L12-ordered Au3Cu, (111) facet, 6.9 Å film
functional: WC
calculated E_gap: 0.00 eV
measured: bulk Au3Cu (ordered L1_2, Pm-3m): band gap 0 eV (metallic, no gap)

zinc-blende boron monophosphide (F-43m)
functional: GW (G0W0@PBE)
calculated E_gap: 1.94 eV
measured: band gap 2.0 eV (adamantine, 300 K)

BaCl2 (barium dichloride), (001) thin film, about 9 Å thick
functional: DFT-HSE06
calculated E_gap: 6.46 eV

ZrSiC2 (P3m1), (11-20) facet, 4.9 Å film
functional: DFT-PBE
calculated E_gap: 0.00 eV

NbC (columbium carbide), (001) thin film, about 9 Å thick, with Cr for the outermost Nb
functional: DFT (LDA)
calculated E_gap: 0.00 eV

titanium(IV) oxide-II (Pbcn), (001) facet, 7.3 Å film
functional: DFT-r2SCAN
calculated E_gap: 2.51 eV
measured: TiO2 (Pbcn): band gap 3.18 eV (powder, nanostructure, valence-loss EELS and UV-VIS diffuse reflectance)

In4Ga4As4BiSb3 (R3m)
functional: DFT-PBEsol
calculated E_gap: 0.00 eV

beta-TaNO (P21/c), (001) surface, 5.1 Å film
functional: HSE06@PBE
calculated E_gap: 3.06 eV
measured: bulk TaNO (P21/c): optical gap 2.4 eV (at an unstated temperature, by diffuse reflectance)

CaSnO2 (P4mm)
functional: HSE06@PBE
calculated E_gap: 2.43 eV

diamond cubic elemental silicon (Fd-3m)
functional: WC
calculated E_gap: 0.50 eV
measured: band gap 1.1 eV (diamond cubic)

CsI (caesium iodide), (001) thin film, about 12 Å thick, with Rb for the outermost Cs
functional: HSE06@PBE
calculated E_gap: 4.57 eV

orthorhombic perovskite monostrontium ruthenate
functional: HSE03
calculated E_gap: 0.00 eV
measured: band gap 0 eV (a metal, no gap)

ZrS3 (zirconium trisulphide) (P2_1/m)
functional: PBE+D3(BJ)
calculated E_gap: 1.03 eV
measured: optical gap 2.08 eV (ZrSe3 type, single crystal, indirect exciton gap, E perpendicular to b, optical absorption)

HfZrO4 (hafnium zirconate) (Cmmm), (100) facet, 3.4 Å film
functional: DFT-PBE
calculated E_gap: 0.00 eV

InSbSTe2 (R3m), two-dimensional structure, 2 layers
functional: HSE06@PBE
calculated E_gap: 0.88 eV

MgCoO2 (Pmn2_1), (100) facet, 9.8 Å film
functional: PBE+U
remark: not the ground state
calculated E_gap: 1.38 eV

NiCuAl, (110) thin film, about 12 Å thick, with Sn for the outermost Al
functional: DFT-r2SCAN
calculated E_gap: 0.00 eV

β-MoB (Cmcm)
functional: DFT-PBEsol
calculated E_gap: 0.00 eV
measured: band gap 0 eV (β, metallic, no gap)

NaAuCu2Hg2I8 (F222)
functional: DFT-PBEsol
calculated E_gap: 0.51 eV

Ga2Te5 (I4/m), (100) surface, 3.9 Å film
functional: DFT (LDA)
calculated E_gap: 0.00 eV
measured: Ga2Te5 (I4/m): smallest direct gap 1.36 eV (film, optical absorption corrected for scattering)

HfNbSe4 (P2/m), two-dimensional structure, 2 layers
functional: DFT-r2SCAN
calculated E_gap: 0.00 eV

Pt2CuAl6 (I4/mmm), (100) surface, 6.2 Å film
functional: DFT-PBE
calculated E_gap: 0.00 eV

B1 calcium monosulfide
functional: GW (G0W0@PBE)
calculated E_gap: 3.95 eV
measured: band gap 4.4 eV

MgCdZn2S4 (R3m), (11-20) facet, 9.8 Å film
functional: DFT-HSE06
calculated E_gap: 3.43 eV